Computed values

| Compound | Symmetry | System | expt. | Functional | Volume [A^3/atom] |
|---|---|---|---|---|---|
| GaN | - | -1.5% biaxial strain in the (0001) plane | unstrained GaN (P63mc): volume = 11.52 Å³/atom (diffraction) | AM05 | 11.1 |
| GaP | - | - | volume = 20.24 Å³/atom (diffraction) | vdW-DF2 | 22.7 |
| ε-TaN | P-62m, hexagonal | at 6 GPa | TaN (P-62m) at ambient pressure: volume = 11.34 Å³/atom (diffraction) | r2SCAN | 11.2 |
| KTaO3 | Pm-3m | +0.75% biaxial strain in the (001) plane | unstrained KTaO3 (Pm-3m): volume = 12.69 Å³/atom (298 K, diffraction) | PET-MAD-S 1.6 (machine-learned potential) | 12.9 |
| half-Heusler LiCdN | - | - | - | PBEsol | 12.5 |
| L21 ScNi2In | - | - | - | LDA | 14.2 |
| β-LiAl | Fd-3m | at 15 GPa | - | RPBE | 13.3 |
| CaZn2Sb2 | P-3m1, trigonal | - | volume = 25.50 Å³/atom (diffraction) | SevenNet-l3i5 (machine-learned potential) | 26.2 |